Computed values

Nb$_{2}$CoOsSn$_{2}$ [I-42d], (110) facet, without spin polarization / DFT (PBEsol) / surface formation energy 2.0 J/m2
ordered Hf$_{0.5}$Zr$_{0.5}$NI$_{0.5}$Br$_{0.5}$ [P2$_{1}$/m], (001) facet / DFT (r2SCAN) / ionization potential (IP) 5.9 eV
GdCo3B2 [P6/mmm] / DFT (r2SCAN) (remark: the magnetic order is undecided) / highest magnetic moment on any atom 7.04 Bohr magnetons / saturation magnetisation μ_0M_s 0.00 T / magnitude of the spin polarisation P at the Fermi energy 0.00 % [measured: saturation moment per atom 1.15 μB (magnetization)]
CdIn$_{2}$GeP$_{4}$ [I-42m], (102) facet, slab: large / the study of adsorption in HSE06+D4 (starting from r2SCAN+rVV10's structures) / H* adsorption energy ΔE$_{ads}$ (hybrid DFT, HSE06+D4) -0.31 eV